Calculated properties

Q: What does PBE+D3(BJ) give for a sheet of MoSSe [P-3m1] (3 layers) (remark: doubtful)?
A: The ionization potential is 5.32 eV.

Experiment gives NiS (R3m) a volume of 14.02 Å³/atom (diffraction).
Q: What does PET-OMat-S (machine-learned potential) give for NiS (nickel(II) sulfide) [Fm-3m]?
A: The volume is 13.2 Å³ per atom.

Task: estimate the DFT-PBE result for Ga2PSb [C2].
Answer: shear modulus (Hill average) 35.74 GPa, Young's modulus (Hill average) 88.39 GPa, Poisson's ratio (Hill average) 0.236, longitudinal speed of sound in a polycrystal 4.637 km/s, transverse speed of sound in a polycrystal 2.724 km/s and elastic Debye temperature 306.7 K

Measurements on ZrMo2O8 (C2/c) find a volume of 13.00 Å³/atom (diffraction).
Task: estimate the PET-MAD-S 1.6+D3(BJ) (machine-learned potential) result for ZrMo2O8 [P-3m1] (remark: doubtful: it relaxed to a cell whose proportions differ from the given one's by over 8%).
Answer: volume 14.8 Å³ per atom

Task: estimate the DFT-PBE result for GaIn3O6 [R3].
Answer: computed widest gap near the Fermi level 1.136 eV and computed gap between filled and empty levels 1.136 eV

Q: What does LAK give for a (010)-oriented AgK2S4Ta surface [Fddd] (13.5 Å film)?
A: The ionization potential is 5.29 eV.

Task: estimate the optB88-vdW result for a 2D sheet of Sb2SnTe4 [R-3m] (2 layers).
Answer: electron affinity 4.52 eV

Task: estimate the r2SCAN+D3(BJ) result for arsenic on the sulfur site (AsS) in demicheleite-(Cl) (bismuth sulfochloride) (1 in 8).
Answer: net spin moment of the cell 1 μB and largest spin moment on one atom 0.180 μB

Experimentally, Nb3Ge (Pm-3n) has a volume of 17.25 Å³/atom (diffraction).
Q: What does DFT-PBEsol give for A15 niobium-germanium?
A: The volume is 16.9 Å³ per atom.

Task: estimate the DFT-PBEsol result for oxygen on the carbon site (OC) in CMo3N3Ti [P3m1] (1 in 4).
Answer: density of states within about 0.4 eV of the Fermi level 0.364 states/eV per atom

Q: What does vdW-DF give for a 2D sheet of MoTe4W [Pmma] (3 layers) (remark: doubtful)?
A: The hole mass (harmonic mean over directions) is 0.567 m_e.

Measurements on NbC (Fm-3m) find a volume of 11.16 Å³/atom (diffraction).
Task: estimate the DFT-PBE result for NbC (niobium carbide) [P63/mmc].
Answer: volume 11.2 Å³ per atom

When LaB6 (Pm-3m) is measured, the volume is 10.26 Å³/atom (diffraction).
Q: What does DFT-PBE give for LaB6 (lanthanum hexaboride) [Pm-3m]?
A: The volume is 10.2 Å³ per atom.

Q: What does DFT-PBEsol give for a (001)-oriented InN3Sc2 surface [Immm] (9.6 Å film)?
A: The surface energy is 2.71 J/m².

Q: What does DFT-PBEsol give for MgV2O6 [Amm2]?
A: The lattice constant a is 5.130 Å, the lattice constant b is 5.423 Å, the lattice constant c is 9.623 Å, the density is 2.757 g/cm³, the mean distance to the nearest neighbour is 1.755 Å and the mean distance from V to its nearest neighbour is 1.614 Å.

Task: estimate the PET-OMat-S (machine-learned potential) result for indium on the silicon site (InSi) in Au2LaSi2 [I4/mmm] (under -1% of biaxial strain in the (001) plane, 1 in 10).
Answer: substitution energy 0.79 eV

Q: What does DFT-PBE give for a (11-20)-oriented Al2AsGaP2 surface [P3m1] (5.9 Å film)?
A: The computed band gap is 0.46 eV.

Task: estimate the DFT-PBEsol result for a (11-20)-oriented InSe2Ta surface [P-6m2] (5.1 Å film).
Answer: computed band gap 0.00 eV

In experiments on GeO2 (P3221), the band gap is 6.6 eV (hexagonal, quartz type).
Q: What does DFT (LDA) give for alpha-quartz GeO2 [P3221]?
A: The computed widest gap near the Fermi level is 3.088 eV and the computed gap between filled and empty levels is 3.088 eV.

Experiment gives bulk Si (Ia-3) a band gap of 0.03 eV (far-infrared transmission).
Task: estimate the HSE03 result for a (001)-oriented BC8 silicon surface (6.7 Å film, hydrogen-capped).
Answer: computed smallest direct gap 1.690 eV

Task: estimate the PBE+D4 result for a (100)-cut slab of KAlF4 (potassium tetrafluoroaluminate) (about 7 Å thick (on the ordered crystal's own axes), with H for the outermost F).
Answer: ionization potential 7.20 eV

Q: What does DFT (LDA) give for a 2D sheet of 3R-gallium selenide (1 layer) (remark: doubtful: it includes the strain energy of another functional's geometry)?
A: The energy of formation is -0.51 eV per atom.

Q: What does DFT-PBEsol give for a neutral titanium-on-niobium antisite defect (TiNb) in Hf2N4NbTi [Pmmm] (32-atom cell)?
A: The mean outward shift of the defect site's first shell of neighbours is -0.050 Å and the largest shift of a host atom is 0.059 Å.

Task: estimate the DFT-PBEsol result for CdInSc6 [P-6m2].
Answer: lattice constant a 6.328 Å and lattice constant c 5.123 Å